Simulation summary

CdHgSeTe in R3m, no. 160 was studied in optB86b-vdW (remark: doubtful: it includes the strain energy of another functional's geometry), where its enthalpy of formation equals -0.25 eV/atom. the hafnium zirconium nitride HfZrN2 in P-6m2, no. 187 (P-6m2 configuration, 50% heteroatomic pairs) was studied in AM05, where its total energy with respect to the P-6m2 configuration with 17% unlike-atom pairs equals -1.446 meV per atom. wurtzite carborundum (ε_biax = -1.5% in the (0001) plane) was studied in Vashishta (force field), where its strain-induced change in total energy equals 6.775 meV per atom and its mean in-plane normal stress in the tension-positive convention equals -7.299 GPa. When Co (Fm-3m) is measured, the C12 is 160 GPa (298 K), the C44 is 92 GPa (298 K) and the Poisson's ratio is 0.337 (β (fcc), 298 K). When Co (P63/mmc) is measured, the longitudinal speed of sound is 5.88 km/s (293 K) and the transverse speed of sound is 3000 m/s. When Co (cubic close-packed (fcc), nanocrystalline, Fm-3m) is measured, the ordered moment is 1.8 μB (film, 21.6 nm, for Co, 300 K, SQUID magnetometry). β-cobalt metal was studied in DFT-r2SCAN, where its C12 equals 176.6 GPa, its C44 equals 171.6 GPa, its largest atomic spin magnetic moment equals 1.892 μB, its ν_VRH equals 0.280, its longitudinal sound speed in the polycrystalline material equals 6.339 km s⁻¹ and its transverse elastic wave velocity in the polycrystal equals 3.504 km s⁻¹.